Q: What does r2SCAN give for rhombohedral Ti2Cs2O5 in R-3m?
A: The cell volume per atom is 20 A^3/atom.

Task: estimate the r2SCAN result for cubic Rh2FeZr in Fm-3m.
Answer: largest atomic magnetic moment 3.40 μ_B, saturation magnetisation μ_0M_s 0.76 T, spin polarization ratio at the Fermi energy (absolute value) 65 % and FM stabilisation energy against the most favourable competing order 18 meV per magnetic atom

Q: What does r2SCAN give for monoclinic V2Cr3CuS8 in Cm?
A: The cell volume per atom is 17 A^3/atom.

Task: estimate the r2SCAN+rVV10 result for monoclinic CeCs2Cl4F2 in C2/m.
Answer: cell volume per atom 29 A^3/atom

Task: estimate the r2SCAN+U result for K2CoO3 in Cmce.
Answer: shear modulus μ 19 GPa and Young's modulus of elasticity 50 GPa

Q: What does r2SCAN give for hexagonal Pt4LaB in P6/mmm?
A: The volumetric mass density is 15.39 g/cc, the cohesive energy (E_coh) is 6.36 eV/atom and the total DOS at the Fermi energy is 0.28 per eV per atom.

Task: estimate the PBE result for antiferrodistortive TiEuO3.
Answer: net spin moment 0.0 Bohr magnetons per atom
In experiments on TiEuO3 (I4/mcm), the saturation moment per atom is 1.386 μB (powder, in a saturating field, 1.3 K, saturation magnetisation above 1.4 T).

Q: What does r2SCAN give for tetragonal ZnTi3Sb2 in P-4m2?
A: The volumetric mass density is 6.73 g/cc, the E_hull (compound itself excluded from the hull) is 145 meV/atom, the cohesive energy (E_coh) is 3.82 eV/atom and the total DOS at the Fermi energy is 0.72 per eV per atom.

Task: estimate the r2SCAN+U result for triclinic V3CrO6 in P1.
Answer: calculated minimum direct band gap 1.16 eV

Q: What does r2SCAN give for monoclinic OsScLi4O6 in C2/m?
A: The volumetric mass density is 5.42 g/cc and the cohesive energy (E_coh) is 5.25 eV/atom.

Task: estimate the a test of r2SCAN's magnetic order (no splitting calculated) result for monoclinic IrSm2LiO6 in P21/c.
Answer: HSE06 mean altermagnetic band splitting 0.000 eV

Task: estimate the r2SCAN result for orthorhombic Ni3Zr2Si4 in Cmce.
Answer: volumetric mass density 6.42 g/cc, E_hull (compound itself excluded from the hull) 6 meV/atom, cohesive energy (E_coh) 5.70 eV/atom and total DOS at the Fermi energy 0.35 per eV per atom